According to r2SCAN, AlNi2Mg [Fm-3m, no. 225] has a mean atomic volume of 12.5 Å3/atom.

At the r2SCAN level, SnTaTi6 [Amm2, no. 38] shows a mean atomic volume of 17.8 Å3/atom.

According to r2SCAN, PrNiB4 [I4/mmm] has a mean atomic volume of 10.7 Å3/atom.

At the r2SCAN+U level, RhFeAc2O6 [P2_1/c, no. 14] shows a mean atomic volume of 12.8 Å3/atom.

At the r2SCAN level, Be2CeNaH8 [R-3, no. 148] shows a mean atomic volume of 9.8 Å3/atom.

At the r2SCAN level, Cr [Im-3m, no. 229] shows a mean atomic volume of 13.0 Å3/atom. Measurements on Cr (Im-3m) find a volume of 11.99 Å³/atom (diffraction).

According to r2SCAN, PtIr3 [R-3m, no. 166] has a mean atomic volume of 14.5 Å3/atom.

According to r2SCAN, Ra3Ti2O7 [I4/mmm] has a mean atomic volume of 15.1 Å3/atom.

According to r2SCAN, Os2TlRb3O8 [P-3m1, no. 164] has a mean atomic volume of 20.2 Å3/atom.

According to r2SCAN, quasi-skutterudite Sn13Ru4Ce3 has a mean atomic volume of 23.3 Å3/atom.

At the r2SCAN level, Pt14NiV [P4/mmm, no. 123] shows a mean atomic volume of 14.9 Å3/atom.

According to r2SCAN, IrNi3Ca2 [R-3m, no. 166] has a mean atomic volume of 15.7 Å3/atom.

According to r2SCAN, OsY2LiO6 [P2_1/c, no. 14] has a mean atomic volume of 11.4 Å3/atom.

According to r2SCAN, AuPtPd [P3m1, no. 156] has a mean atomic volume of 15.9 Å3/atom.

According to r2SCAN, AlInMg14 [P4/mmm, no. 123] has a mean atomic volume of 22.1 Å3/atom.

At the r2SCAN+rVV10 level, C10H10Cu3N4O12 [P2_1/c, no. 14] shows a mean atomic volume of 9.1 Å3/atom.

At the r2SCAN level, CrV14 [P4_2/mnm, no. 136] shows a mean atomic volume of 13.5 Å3/atom.

At the r2SCAN level, Ca6Cu2Si7 [C2/m] shows a mean atomic volume of 20.9 Å3/atom.

According to r2SCAN, Pt2RhYSi2 [P-3m1, no. 164] has a mean atomic volume of 16.6 Å3/atom.

According to r2SCAN, InAg5La12 [Immm, no. 71] has a mean atomic volume of 32.1 Å3/atom.

According to r2SCAN+rVV10, GaInSe3 [Cc, no. 9] has a mean atomic volume of 26.8 Å3/atom.

At the r2SCAN level, Ga2CuHf [P4/mmm, no. 123] shows a mean atomic volume of 15.6 Å3/atom.

According to r2SCAN+rVV10, NpAc2Cs3Se6 [C2/m, no. 12] has a mean atomic volume of 36.8 Å3/atom.

According to r2SCAN+rVV10, AlLiNa2Sb2 [Ibam, no. 72] has a mean atomic volume of 24.9 Å3/atom.

According to r2SCAN, IrNiTa [P6_3/mmc, no. 194] has a mean atomic volume of 13.9 Å3/atom.

According to r2SCAN, Ge12Si17P3 [P1] has a mean atomic volume of 20.9 Å3/atom.

According to r2SCAN+U, ScCeSrO4 [Cmc2_1, no. 36] has a mean atomic volume of 14.6 Å3/atom.

According to r2SCAN+rVV10, Bi5Co2Hf4 [P2/m, no. 10] has a mean atomic volume of 26.9 Å3/atom.

According to r2SCAN, Zn2Pd5Ca2Sb [P4/mbm, no. 127] has a mean atomic volume of 17.9 Å3/atom.

At the r2SCAN level, Y4Rh2Ir [R-3m] shows a mean atomic volume of 22.6 Å3/atom.

At the r2SCAN level, RhCaAsO6 [P-31c, no. 163] shows a mean atomic volume of 12.1 Å3/atom.

At the r2SCAN level, Sn3TlNa5 [P2_1/c, no. 14] shows a mean atomic volume of 30.2 Å3/atom.